[PBEsol] TiRhAl2 (P-6m2, hexagonal): calculated VBM–CBM gap = 0.00 eV
[PBEsol] rock-salt TiN, uniaxial strain ∥ [111]: +2.4%: calculated VBM–CBM gap = 0.00 eV; vs experiment: unstrained TiN (rock-salt (B1), Fm-3m): band gap 0 eV (a metal, no gap)
[HSE06@PBE] antifluorite Rb2S (Fm-3m), +2.25% uniaxial strain along [001], other dimensions held: calculated VBM–CBM gap = 2.85 eV
[PBE] LaRuSi (P4/nmm, tetragonal): calculated VBM–CBM gap = 0.00 eV
[PBEsol] NaLi2P (Fm-3m, cubic): calculated VBM–CBM gap = 1.35 eV
[WC] sphalerite (ZnS), P = 3 GPa: calculated VBM–CBM gap = 2.20 eV; vs experiment: ZnS (β, F-43m) at ambient pressure: band gap 3.54 eV (300 K)
[GLLB-SC] rock-salt NaBr (Fm-3m): calculated VBM–CBM gap = 7.89 eV; vs experiment: band gap 7.5 eV (NaCl structure)
[PBE] Al2GaN3 (P-3m1): calculated VBM–CBM gap = 2.60 eV; vs experiment: Al2GaN3 (alloy, P63mc): band gap 4.87 eV (film, optical transmittance and reflectance)
[AM05] delta-TiH2 (Fm-3m), +2% biaxial strain in the (001) plane, other dimensions held: calculated VBM–CBM gap = 0.00 eV; vs experiment: unstrained TiH2 (Fm-3m): band gap 0 eV (metallic, no gap)
[BLYP] wurtzite LiI: calculated VBM–CBM gap = 4.35 eV; vs experiment: LiI (P63mc): optical gap 6.12 eV (film, exciton spectrum)
[GLLB-SC] otavite (CdCO3) (R-3c): calculated VBM–CBM gap = 5.25 eV
[HSE06@PBE] ordered Cd0.5Zn0.5Se (P3m1, trigonal): calculated VBM–CBM gap = 1.64 eV; vs experiment: Cd0.5Zn0.5Se (alloy, F-43m): band gap 2.1 eV (experimental value quoted from Adachi's 2009 compilation)
[HSE06@PBE] SrGaSnH (P3m1, trigonal): calculated VBM–CBM gap = 0.95 eV
[r2SCAN] SrMgSi (P-6m2): calculated VBM–CBM gap = 0.00 eV
[GW (G₀W₀@PBE)] c-BN, P = 16 GPa: calculated VBM–CBM gap = 6.21 eV; vs experiment: BN (cubic, F-43m) at ambient pressure: band gap 6.4 eV
[AM05] β-BaCu2S2, ε_biax = +3% in the (001) plane, all other strains zero: calculated VBM–CBM gap = 0.30 eV; vs experiment: unstrained BaCu2S2 (α, Pnma): band gap 2.3 eV